- HfAg2 (space group P4/nmm): DFT (LDA) bulk modulus 144 GPa
- HfPb6O8 (space group Fm-3m): SevenNet-0 (machine-learned potential) bulk modulus 80 GPa
- Sr2Ra4Se3S3 (space group C2): DFT-PBEsol bulk modulus 42 GPa
- IrPbCsH6 (space group P3m1): DFT-PBEsol bulk modulus 20 GPa
- Pd5ScS (space group P4/mmm): DFT-PBEsol bulk modulus 167 GPa
- Ta8Si3Ge (space group P422): DFT-PBEsol bulk modulus 224 GPa
- Zr4Ta2C3 (space group P3m1): SevenNet-0 (machine-learned potential) bulk modulus 164 GPa
- PtNiHf6 (space group Pm-3): DFT-PBEsol bulk modulus 142 GPa
- RaS2 (space group C2/c): DFT-PBEsol bulk modulus 36 GPa
- AlAgIrZr (space group F-43m): DFT-r2SCAN bulk modulus 171 GPa
- Mo2Nb2CN3 (space group P2/m): DFT-PBEsol bulk modulus 356 GPa
- Al3CuRu2 (space group P3m1): DFT-PBEsol bulk modulus 164 GPa
- Mo2Ta2CN (space group Pm): PET-OMAD-S (machine-learned potential) bulk modulus 265 GPa
- LaCaPTe (space group R3m): DFT-PBEsol bulk modulus 55 GPa
- NbTaRb2O6 (space group R3m): DFT-PBEsol bulk modulus 124 GPa
- CoAgS2 (space group C2/m): DFT-PBEsol (remark: doubtful: it relaxed to a cell whose proportions differ from the given one's by over 8%) bulk modulus 109 GPa
- Hg3ZnS3Se (space group P3m1): MACE-MPA-0 (machine-learned potential) bulk modulus 47 GPa
- monoclinic gallium(III) sulfide: DFT-r2SCAN bulk modulus 38 GPa; vs lab value: bulk modulus 49 GPa (powder, high-pressure X-ray diffraction data of Lai et al.)
- ZrAuAl (space group F-43m): WC bulk modulus 128 GPa
- lutetium stannate (Lu2Sn2O7) (space group C2/m): DFT-PBEsol bulk modulus 117 GPa
- Zn3Te2Cl2 (space group I2_13): PBEsol+D3 bulk modulus 38 GPa
- Ga2Al2As3Bi (space group Cmm2): GFN1-xTB (tight binding) bulk modulus 49 GPa
- PtRuHfMg (space group F-43m): DFT-HSE06 bulk modulus 181 GPa
- Ti5Rh4Ag (space group P4/mmm): PET-OMat-S (machine-learned potential) bulk modulus 156 GPa
- Ti3TaSi2Ge2 (space group Pm): SevenNet-0 (machine-learned potential) bulk modulus 122 GPa
- InMgRh2 (space group P4/mmm): DFT-HSE06 bulk modulus 148 GPa
- CuAg3 (space group Pmm2): DFT-HSE06 bulk modulus 94 GPa
- LaHfAs (space group P4/nmm): DFT-PBEsol bulk modulus 86 GPa
- KRbH2I4 (space group I422): DFT (LDA) bulk modulus 15 GPa
- In2Ag2Te3Se (space group C2): DFT-PBEsol bulk modulus 46 GPa
- WVC (space group P31m): PET-OMAD-S (machine-learned potential) bulk modulus 279 GPa
- Al4YAg (space group Immm): SevenNet-l3i5 (machine-learned potential) (remark: doubtful: it relaxed to a cell whose proportions differ from the given one's by over 8%) bulk modulus 68 GPa